Simulation summary

When Sn3Ge3Se2Te4 [Cm] (P = 1.5 GPa) is calculated with rVV10, the volume is 29 Å³/atom.
We ran r2SCAN+D3(BJ)-ATM+SOC on Ga4AlN5 (gallium aluminum nitride) [I-4m2] and found that its calculated smallest direct gap is 2.625 eV. In experiments on Al0.2Ga0.8N (alloy, P63mc), the band gap is 3.81 eV (film, photoluminescence peak).